Computed values

Compound; Symmetry; Case; Functional; V/N [Å^3/atom]; lab value
B11 TiAg; #129; uniaxial strain ε = +1.6% along [110]; HISS; 17.3; unstrained TiAg (P4/mmm): volume = 17.17 Å³/atom (diffraction)